DFT results

According to HSE06 hybrid DFT, rhombohedral potassium niobate has a volume per atom of 12.9 Å³ per atom. In the lab, KNbO3 (P4mm) shows a volume of 12.98 Å³/atom (diffraction).